Simulation summary

Compound, Space group, Case, observed, Functional, Remark, Result
monoclinic ZnMg2Cl6, #12, -, -, SevenNet-0+D3(BJ) (machine-learned potential), -, V/N 22.1 Å3/atom
Pd4GeSi, C2/m, -, -, PBEsol, -, minimum distance from Pd to its nearest neighbors 2.426 Å; longest Pd–X distance (X = first-shell neighbor) 3.098 Å
hexagonal lanthanum sesquioxide (La2O3), #191, started as P321, "La2O3 (hexagonal, P-3m1): density 6.51 g/cm³ (X-ray)", PBEsol, -, crystallographic density Dx 4.843 g/cm^3; mean NN distance 2.439 Å; a 6.299 Å; c-axis length 3.251 Å; shortest distance between lanthanum and a neighbouring atom 2.439 Å
zinc blende aluminium antimonide, -, -, "electronic permittivity 10.24, refractive index 3.2 (optical region)", PBEsol, -, mean clamped-ion dielectric constant 11.94; mean long-wavelength refractive index 3.455; double refraction (ne − no) 0.000
orthorhombic monostrontium ruthenate (SrRuO3), #63, at 5 GPa, -, PBEsol, "doubtful: the k-mesh, or the interpolation on it, may be too coarse", DOS at EF 0.420 states/eV per atom
cubic Ge3As4, #220, +1.6% biaxial strain in the (001) plane, -, SevenNet-l3i5+D3(BJ) (machine-learned potential), -, lowest Γ-point phonon frequency excluding acoustic modes (imaginary reported as negative) 19.10 cm⁻¹
orthorhombic SiGe7, #25, -, -, GFN1-xTB (tight binding), -, V/N 24.0 Å3/atom
RePt3SSe7, P3m1, -, -, PBE, doubtful: it includes the strain energy of another functional's geometry, formation energy per atom -0.26 eV atom⁻¹
MgZnS2, P3m1, -, -, revPBE, -, V/N 22.8 Å3/atom
TiVP2, Imm2, +1.6% biaxial strain in the (010) plane, -, PBEsol, doubtful: the smearing may have much effect on the result, total magnetic moment per atom 0.00 μ_B/atom
NiAl5, C2/m, -, -, LAK, -, DOS near EF (about ±0.2 eV) 0.357 states/eV per atom
SiPH6F, -, atomically thin sheet, -, PBE+D2, doubtful, E_vac − E_CBM 2.33 eV